Calculated properties

formula  space group  case  functional  incompressibility [GPa]  observed
gamma-GaSe  R3m  -  PBE+D3(BJ)  31  GaSe (P-6m2): bulk modulus = 28.6 GPa (the Reuss average, which is a lower bound, from measured elastic constants)
fcc Co  -  -  RPBE  184  bulk modulus = 182 GPa (300 K)
PtAu  R-3m  -  DFT (r2SCAN)  211  -
Al4CoPt  I422  -  RPBE  117  -
C8PbSi7  Pm  -  PET-OMAD-S+D3(BJ) (machine-learned potential)  201  -
HfV2W2Zr  Pmma  -  PET-OMAD-S (machine-learned potential)  176  -
CuAlTi2O6  R3  -  rigid-ion Morse (force field)  188  -
BCo2Mn  Pnma  -  MACE-MPA-0 (machine-learned potential)  179  -
B20 CoGe  P213  -  DFT (LDA)  187  -
CuLa2Si  P4/mmm  -  MACE-MPA-0 (machine-learned potential)  47  -
CuMg3O4  Pm-3m  on the lattice of Mg3CdO4  DFT (r2SCAN)  95  -
AlP  Pa-3  on the lattice of AlAs  DFT (PBEsol)  49  unstrained AlP (F-43m): bulk modulus = 95 GPa
fluorite-type In2Pt  -  -  DFT (PBEsol)  109  -
BiK2O6Ta  P4/mmm  -  DFT (PBEsol)  130  -
CdMgSSe  P3m1  -  MACE-MPA-0 (machine-learned potential)  46  -
cubic CsPbCl3  Pm-3m  -  PBE+D3  27  bulk modulus = 20.5 GPa (cubic perovskite, 323 K, adiabatic, from single-crystal constants, pulse ultrasonic elastic constants)
Cl6CuK2P  Fm-3m  -  DFT (PBEsol)  41  -
AlAs2Ga  P-4m2  -  DFT (PBEsol)  71  -
BrNi2Sb  P-4m2  -  PET-OMat-S (machine-learned potential)  54  -
Cd2HgSe3  Imm2  -  DFT (PBE)  44  -
Pd3NiGe4  Pm  -  PET-OMat-S (machine-learned potential)  122  -
cubic NbO3Rb  -  on the lattice of KNbO3  DFT (PBEsol)  215  -
rock-salt CNb  -  -  DFT (PBE)  302  bulk modulus = 300 GPa (room-temperature experiment of Brown et al. 1966)
InTe  Immm  -  PET-OMAD-S (machine-learned potential)  47  InTe (I4/mcm): bulk modulus = 28.7 GPa (high-pressure diffraction)